First-principles data

Crystal; Space group; experiment; Theory; Mean atomic volume [Å^3/atom]
SrLaNiH5; P2_1/c, No. 14; -; DFT-r2SCAN; 13.5
SiO(SO3); P21/c; -; r2SCAN+rVV10; 13.5
Cd2FeNbO6; R3, No. 146; -; r2SCAN+U; 11.8
ordered Zr0.5Ti0.5O2; P2/c, No. 13; -; DFT-r2SCAN; 12.9
LaInW2O8; I-4, No. 82; -; DFT-r2SCAN; 15.2
Sr3YBi3; P2_13, No. 198; -; r2SCAN+rVV10; 34.7
Zr2TiS3Cl3; P-1, No. 2; -; r2SCAN+rVV10; 21.8
LiTl2ZnScTe4; R3m; -; DFT-r2SCAN; 30.3
KCaWReO8; P2/c, No. 13; -; DFT-r2SCAN; 14.6
Y3BiAl2O9; P2_1/c, No. 14; -; DFT-r2SCAN; 14.0
Cu2ZnTiTe4; I-42m; -; HSE06+D3; 26.4
Pb5Cu2Se6; Cm, No. 8; -; DFT-HSE06; 27.5
OsPS; P21/c; -; r2SCAN+rVV10; 15.1
Sc3MgIr4; Im-3m, No. 229; -; DFT-r2SCAN; 16.0
η-carbide-type Zr4Pd2O; -; volume = 17.24 Å³/atom (diffraction); DFT-PBEsol; 17.0
MnCo2Pt; P-6m2; -; DFT-r2SCAN; 13.0
InSiTe3; R-3, No. 148; -; r2SCAN+rVV10; 31.3
NaGa3N3H; R3m, No. 160; -; DFT-HSE06; 11.7
copper antimony ditelluride; R-3m, No. 166; -; r2SCAN+rVV10; 27.9
MnGe2O6; Pnnm, No. 58; -; DFT-HSE06; 9.2
Ta3W2B; Cmcm, No. 63; -; DFT-r2SCAN; 15.0
rhombohedral rubidium germanium iodide; -; RbGeI3 (Pm-3m): volume = 43.07 Å³/atom (diffraction); r2SCAN+rVV10; 41.2
WRe8C; P-6m2, No. 187; -; DFT-r2SCAN; 13.9
SrLaZrTaO4N2; P2_1, No. 4; -; DFT-r2SCAN; 13.6
Sc2Hg2O; Fd-3m, No. 227; -; DFT-PBEsol; 19.3
Li2CaSnGeTe4; Cm, No. 8; -; HSEsol; 27.1
Si3B2C6; R-3c, No. 167; -; DFT-HSE06; 9.9
Ca4MgAl10C10; C2/m; -; DFT-r2SCAN; 12.7
Mo5Si2As; I4/mcm; -; DFT-r2SCAN; 14.6
dinickel silicide; P-62m, No. 189; Ni2Si (P63/mmc): volume = 10.22 Å³/atom (diffraction); DFT-r2SCAN; 10.7
Cs12Cu5V6O24; C2/m, No. 12; -; r2SCAN+U; 22.4
BaSrAg2O4; P4/mmm, No. 123; -; DFT-r2SCAN; 15.8